Simulation summary

Crystal & Space group & Case & Theory & Remark & Result & measured \\
\hline
NiMoSi & F-43m, #216 & - & SevenNet-l3i5 (machine-learned potential) & - & volume 14.6 Å³ per atom & - \\
antimony trisulfide & - & freestanding sheet, uniaxial strain εyy = -2%, y in-plane and ⊥ shortest lattice vector & DFT (LDA) & - & electron effective mass 0.19 electron masses & - \\
Al₄Pd₄ZrSr & P4mm, #99 & - & rev-vdW-DF2 & doubtful: it includes the strain energy of another functional's geometry & formation energy -0.68 eV per atom & - \\
AuYO2 & P3m1 & - & MACE-MPA-0 (machine-learned potential) & doubtful; without LO-TO splitting & highest zone-center phonon 417 cm⁻¹ & - \\
SnHfSe₄ & C2/m, #12 & +2.4% (100) biaxial strain & PBE+D3(BJ) & - & lattice constant a 13.85 Å; lattice constant b 3.861 Å; lattice constant c 13.47 Å; density 6.549 g/cm³; mean distance to the nearest neighbour 2.690 Å; shortest distance from Sn to its first shell of neighbours 2.720 Å & - \\
Sc2AlN3 & P-3m1 & - & DFT-PBEsol & - & density 4.309 g/cm³; mean distance to the nearest neighbour 2.153 Å; lattice constant a 3.076 Å; lattice constant c 7.475 Å; mean distance from the Al site to its 6 nearest neighbours 2.103 Å & - \\
Zn₅Hg₃Se₈ & P3m1, #156 & - & Stillinger-Weber (force field) & - & elastic constant C44 19.02 GPa & - \\
NaCl-type barium selenide & - & +2.4% (001) biaxial strain & DFT-PBE & - & energy relative to the unstrained cell 10.10 meV/atom; mean in-plane stress, positive in tension 1.829 GPa & - \\
LaAlO3 & Imma & +2.4% biaxial strain in the (001) plane & r2SCAN+D4 & - & volume 11.2 Å³ per atom & unstrained LaAlO3 (Pm-3m): volume = 11.08 Å³/atom (diffraction) \\
aluminum arsenide & - & (001) plane strained biaxially by -3%, remaining dimensions unchanged & LDA (VWN) & - & theoretical smallest direct gap 2.204 eV & unstrained AlAs (zincblende, F-43m): smallest direct gap = 3.14 eV (300 K, transmission) \\
rock-salt NaBr & Fm-3m & -1.2% biaxial strain in the (001) plane & r2SCAN+rVV10 & doubtful; without LO-TO splitting & highest zone-center phonon 198 cm⁻¹ & NaBr (Fm-3m): highest zone-centre phonon = 135 cm⁻¹ (film, far-infrared transmission) \\
Al₂Sc₅N₇ & R-3m, #166 & - & MACE-MPA-0 (machine-learned potential) & without LO-TO splitting & highest zone-center phonon 684 cm⁻¹ & - \\